DFT results

GdPd2SiGe in Cmcm, orthorhombic / hybrid DFT (HSE06) / calculated bandgap energy: 0.00 eV
Nb2PdSi2 in P4/mbm, tetragonal / hybrid DFT (HSE06) / calculated bandgap energy: 0.00 eV
BaZn2InSn in P4/nmm, tetragonal, (100)-oriented surface, 9.3-Å-thick slab / rVV10 / calculated bandgap energy: 0.00 eV
RhPt2Sn4 in C2/m / hybrid DFT (HSE06) / calculated bandgap energy: 0.00 eV
MnRhP in Pnma, orthorhombic, (010)-oriented surface, 5.4-Å-thick slab / hybrid DFT (HSE06) / calculated bandgap energy: 0.00 eV
V4WRu, (110) film, about 8 Å thick, with Fe for the outermost Ru / DFT (r2SCAN) / calculated bandgap energy: 0.00 eV
In3Ga3N3PAs2 in P1 / DFT (r2SCAN) / calculated bandgap energy: 0.00 eV
Hf3SiC in Cmcm, orthorhombic, (110)-oriented surface, 9.7-Å-thick slab / hybrid DFT (HSE06) / calculated bandgap energy: 0.00 eV
YRh2Zn4 in P4_2/mnm, tetragonal / hybrid DFT (HSE06) / calculated bandgap energy: 0.00 eV
Ta2WB2 in P4/mbm, (100) surface, 15.2 Å film / hybrid DFT (HSE06) / calculated bandgap energy: 0.00 eV
TaVMoC2 in R3m, rhombohedral, (11-20)-oriented surface, 9.1-Å-thick slab / hybrid DFT (HSE06) / calculated bandgap energy: 0.00 eV
Co2ZnSi in Cmmm, orthorhombic / HSE12 / calculated bandgap energy: 0.00 eV
PdAg2GaF6 in P-1, triclinic, (110)-oriented surface, 6.5-Å-thick slab / HSE12s / calculated bandgap energy: 0.00 eV
KCuTe in P-6m2, (11-20) surface, 11.0 Å film / hybrid DFT (HSE06) / calculated bandgap energy: 2.11 eV
PtTe5 in P2/m, (100) surface, 10.2 Å film / hybrid DFT (HSE06) / calculated bandgap energy: 0.00 eV
Sc4GaC2Sb in P-6m2, hexagonal, (11-20)-oriented surface, 5.0-Å-thick slab / DFT (LDA) / calculated bandgap energy: 0.00 eV
UMoN4 in P4/mmm, tetragonal / HSEsol / calculated bandgap energy: 0.00 eV
HoPO4 in I41/amd / DFT-PBEsol / calculated bandgap energy: 0.00 eV
ordered Mg0.5Hg0.5O in C2/c, monoclinic, (001)-oriented surface, 5.3-Å-thick slab / DFT (LDA) / calculated bandgap energy: 2.40 eV
ZrSnS2Se2 in C2/m, sheet, 2 layers / HSE06+D3 / calculated bandgap energy: 0.67 eV
Zr3C2 in R-3m / v2-sregTM / calculated bandgap energy: 0.00 eV
Sc2CuSe in Cmcm, orthorhombic, (001)-oriented surface, 11.6-Å-thick slab / hybrid DFT (HSE06) / calculated bandgap energy: 0.00 eV
Tl2ZrSe3 in P21/m / r2SCAN+rVV10 / calculated bandgap energy: 0.79 eV
AsP in C2/m, sheet, 2 layers / DFT-PBEsol / calculated bandgap energy: 0.84 eV [measured: bulk AsP (alloy, Cmce): band gap 0.23 eV (FTIR absorption)]